First-principles data

Compound  Space group  Case  Functional  Result  observed
HfZrO2Se2  R3  gap: HSE06, wavelength: 589, thickness: 500  HSE06 (with r2SCAN's spin-orbit coupling added)  theoretical band gap with spin-orbit coupling 2.94 eV; theoretical excess of the least direct gap over the band gap with spin-orbit coupling 0.11 eV  -
BeGeMgSe4  I-4  temperature: 300, carriers: holes, doping: 19  r2SCAN's bands with HSE06's correction to the gap (with spin-orbit coupling)  theoretical band gap with spin-orbit coupling 2.48 eV  -
ordered inverse spinel Mg2O4Sn  P4122  temperature: 300, bands: hse06, carriers: electrons, doping: 19  derived from HSE06 and from r2SCAN's bands fitted to HSE06's (with spin-orbit coupling)  theoretical band gap with spin-orbit coupling 4.81 eV  -
tetragonal InTe2Tl  I4/mcm  temperature: 300, carriers: electrons, doping: 19  DFT-r2SCAN  theoretical band gap with spin-orbit coupling 0.64 eV  band gap 0.86 eV (indirect)
3R beta-CuSCN  R3m  temperature: 300, bands: hse06, carriers: holes, doping: 19  derived from HSE06 and from r2SCAN's bands fitted to HSE06's (with spin-orbit coupling)  theoretical band gap with spin-orbit coupling 3.38 eV  optical gap 3.6 eV (β, p-type, absorption edge at 345 nm, diffuse reflectance)
Li2Hg2Te3  Imm2  temperature: 300, carriers: electrons, doping: 19  r2SCAN's bands with HSE06's correction to the gap (with spin-orbit coupling)  theoretical band gap with spin-orbit coupling 0.99 eV  -
O9Pb3TiZr2  P3m1  -  derived from HSE06 and from r2SCAN's bands fitted to HSE06's (with spin-orbit coupling)  theoretical band gap with spin-orbit coupling 3.76 eV  -
rhombohedral Ba2BiO6Ta  -  gap: HSE06, wavelength: 589, thickness: 500  HSE06, changed by as much as spin-orbit coupling changes PBE's  theoretical band gap with spin-orbit coupling 3.05 eV  Ba2BiO6Ta (R-3): band gap 3.2 eV (film, 40 nm, optical absorption)
HNbS2  R3m  -  derived from HSE06 and from r2SCAN's bands fitted to HSE06's (with spin-orbit coupling)  theoretical band gap with spin-orbit coupling 2.29 eV  -
BaCdTe2  I4/mcm  temperature: 300, carriers: electrons, doping: 19  DFT-r2SCAN  theoretical band gap with spin-orbit coupling 1.21 eV  -
Cu2Mg2Se3  R-3m  temperature: 300, bands: hse06, carriers: holes, doping: 19  derived from HSE06+D3 and from r2SCAN's bands fitted to HSE06's (with spin-orbit coupling)  theoretical band gap with spin-orbit coupling 2.03 eV  -
Ba4O12Sn3Ti  Im-3m  -  DFT-HSE06  theoretical band gap with spin-orbit coupling 4.13 eV; density 6.97 g/cm³; energy above competing phases 3 meV/atom  -
ZnBe2S3  Cc  -  derived from HSE06 and from r2SCAN's bands fitted to HSE06's (with spin-orbit coupling)  theoretical band gap with spin-orbit coupling 4.08 eV  -
AuCu5Se8Ta2  P-42m  -  DFT-HSE06  theoretical band gap with spin-orbit coupling 2.13 eV  -
BeO  F-43m  temperature: 300, bands: hse06, carriers: holes, doping: 19  derived from HSE06 and from r2SCAN's bands fitted to HSE06's (with spin-orbit coupling)  theoretical band gap with spin-orbit coupling 8.67 eV  BeO (P63mc): band gap 10.4 eV
Li2N2Th  P-3m1  temperature: 300, carriers: holes, doping: 19  derived from HSE06 and from r2SCAN's bands with HSE06's correction to the gap (with spin-orbit coupling)  theoretical band gap with spin-orbit coupling 3.19 eV  -
defect chalcopyrite Ga2Te4Zn  -  temperature: 300, bands: hse06, carriers: electrons, doping: 19  derived from HSE06 and from r2SCAN's bands fitted to HSE06's (with spin-orbit coupling)  theoretical band gap with spin-orbit coupling 1.52 eV  band gap 1.35 eV (defect chalcopyrite, 298 K, structure uncertain)
Bi2I2Mg  R-3m  temperature: 300, bands: hse06, carriers: holes, doping: 19  derived from HSE06 and from r2SCAN's bands fitted to HSE06's (with spin-orbit coupling)  theoretical band gap with spin-orbit coupling 0.45 eV  -
Ba4Hf3PoO12  I4/m  temperature: 300, carriers: holes, doping: 19  r2SCAN's bands with HSE06's correction to the gap (with spin-orbit coupling)  theoretical band gap with spin-orbit coupling 3.49 eV  -
beta-InSe  P63/mmc  -  r2SCAN's bands with HSE06's correction to the gap (with spin-orbit coupling)  theoretical band gap with spin-orbit coupling 1.18 eV  band gap 1.34 eV (single crystal, 17 K, optical absorption edge)
BrClRb  I4/mmm  -  r2SCAN's bands with HSE06's correction to the gap (with spin-orbit coupling)  theoretical band gap with spin-orbit coupling 3.21 eV  -
InNaS2  R-3m  temperature: 300, bands: hse06, carriers: holes, doping: 19  derived from HSE06 and from r2SCAN's bands fitted to HSE06's (with spin-orbit coupling)  theoretical band gap with spin-orbit coupling 2.80 eV  band gap 2.3 eV
AgLiS  F-43m  temperature: 300, carriers: holes, doping: 19  r2SCAN's bands with HSE06's correction to the gap (with spin-orbit coupling)  theoretical band gap with spin-orbit coupling 1.49 eV  -
BaBiClMg  P4/nmm  temperature: 300, bands: hse06, carriers: electrons, doping: 19  derived from HSE06 and from r2SCAN's bands fitted to HSE06's (with spin-orbit coupling)  theoretical band gap with spin-orbit coupling 1.00 eV  -
Ca2Li2Se3  R-3m  temperature: 300, bands: hse06, carriers: holes, doping: 19  derived from HSE06+D3 and from r2SCAN's bands fitted to HSE06's (with spin-orbit coupling)  theoretical band gap with spin-orbit coupling 3.29 eV  -
BiBr6Cs2Li  P-3m1  temperature: 300, bands: hse06, carriers: holes, doping: 19  derived from HSE06 and from r2SCAN's bands fitted to HSE06's (with spin-orbit coupling)  theoretical band gap with spin-orbit coupling 3.04 eV  -
HfZrN2I2  Pmm2  temperature: 300, carriers: holes, doping: 19  r2SCAN's bands with HSE06's correction to the gap (with spin-orbit coupling)  theoretical band gap with spin-orbit coupling 2.26 eV  -
SeBr2Cl2  I-42m  gap: HSE06, wavelength: 589, thickness: 500  HSE06 (with r2SCAN's spin-orbit coupling added)  theoretical band gap with spin-orbit coupling 3.19 eV; theoretical excess of the least direct gap over the band gap with spin-orbit coupling 0.11 eV  -
Li6BeO4  Fd-3m  temperature: 300, bands: hse06, carriers: holes, doping: 19  derived from HSE06 and from r2SCAN's bands fitted to HSE06's (with spin-orbit coupling)  theoretical band gap with spin-orbit coupling 6.85 eV  -
AlInO6Te  P312  temperature: 300, carriers: electrons, doping: 19  r2SCAN's bands with HSE06's correction to the gap (with spin-orbit coupling)  theoretical band gap with spin-orbit coupling 3.98 eV  -
BKN2Na2  I4/mmm  -  derived from HSE06 and from r2SCAN's bands fitted to HSE06's (with spin-orbit coupling)  theoretical band gap with spin-orbit coupling 3.05 eV  -
Ac2CaHfS6  P21/c  gap: HSE06, wavelength: 589, thickness: 500  HSE06 (with r2SCAN's spin-orbit coupling added)  theoretical band gap with spin-orbit coupling 3.07 eV; theoretical excess of the least direct gap over the band gap with spin-orbit coupling 0.00 eV  -